{"compound": "beta-InSe", "space_group": "P63/mmc", "system": "Ga substituting for In, 1 in 16", "method": "r2SCAN-L", "calculated widest band gap in the vicinity of the Fermi level [eV]": 0.805, "calculated gap between the highest occupied and lowest unoccupied levels [eV]": 0.805, "experimental value": "InSe (P63/mmc): band gap 1.34 eV (as the energy of the lowest free exciton, at 17 K, by optical absorption, on a single crystal)"}
{"compound": "Sr3Ca15BiTe17", "space_group": "No. 8", "method": "HSE06", "remark": "doubtful: a missing or small moment may come from starting with too little spin, or none", "calculated widest band gap in the vicinity of the Fermi level [eV]": 1.875, "calculated gap between the highest occupied and lowest unoccupied levels [eV]": 0.000}
{"compound": "Ga7P4As3", "space_group": "No. 8", "system": "sulfur substituting for arsenic (SAs) (site 2 of 3), 1 of 9 replaced", "method": "HSE06", "calculated widest band gap in the vicinity of the Fermi level [eV]": 1.498, "calculated gap between the highest occupied and lowest unoccupied levels [eV]": 0.000}
{"compound": "K2YSbS4", "space_group": "P2/m", "system": "neutral Cu interstitial, 32-atom cell", "method": "r2SCAN", "calculated widest band gap in the vicinity of the Fermi level [eV]": 0.590, "calculated gap between the highest occupied and lowest unoccupied levels [eV]": 0.507}
{"compound": "La2BiO5", "space_group": "No. 1", "system": "neutral native oxygen interstitial (O_i), supercell of 32 atoms", "method": "PBEsol0", "calculated widest band gap in the vicinity of the Fermi level [eV]": 3.154, "calculated gap between the highest occupied and lowest unoccupied levels [eV]": 3.154}
{"compound": "chalcopyrite AgGaSe2", "space_group": "No. 122", "method": "rMGGAC", "calculated widest band gap in the vicinity of the Fermi level [eV]": 1.756, "calculated gap between the highest occupied and lowest unoccupied levels [eV]": 1.756, "experimental value": "band gap 1.83 eV"}
{"compound": "Cd2Hg2SeTe3", "space_group": "No. 115", "method": "CAM-B3LYP", "calculated widest band gap in the vicinity of the Fermi level [eV]": 2.699, "calculated gap between the highest occupied and lowest unoccupied levels [eV]": 2.699}
{"compound": "HfSn3O8", "space_group": "Cm", "method": "LDA", "calculated widest band gap in the vicinity of the Fermi level [eV]": 2.355, "calculated gap between the highest occupied and lowest unoccupied levels [eV]": 2.355}
{"compound": "ScInW2O8", "space_group": "P-3m1", "system": "Mo substituting for W, 16.7% Mo", "method": "HSE06", "calculated widest band gap in the vicinity of the Fermi level [eV]": 4.679, "calculated gap between the highest occupied and lowest unoccupied levels [eV]": 4.679}
{"compound": "MgCu2SiS4", "space_group": "Pmn21", "system": "Te substituting for S (site 2 of 3), 1 in 16", "method": "HISS", "calculated widest band gap in the vicinity of the Fermi level [eV]": 3.240, "calculated gap between the highest occupied and lowest unoccupied levels [eV]": 3.240, "experimental value": "undoped MgCu2SiS4 (Pmn21): band gap 3.2 eV (powder, UV/Vis/NIR diffuse reflectance)"}
{"compound": "Rb4Ag2As2SeS7", "space_group": "P1", "system": "close pair", "method": "HSE06", "calculated widest band gap in the vicinity of the Fermi level [eV]": 2.431, "calculated gap between the highest occupied and lowest unoccupied levels [eV]": 2.431, "binding energy Eb of the defect pair (negative for attraction) [eV]": 0.004}
{"compound": "Pb2Cd2SSe3", "space_group": "P1", "system": "neutral O interstitial, 32-atom cell", "method": "r2SCAN0", "calculated widest band gap in the vicinity of the Fermi level [eV]": 2.799, "calculated gap between the highest occupied and lowest unoccupied levels [eV]": 2.799}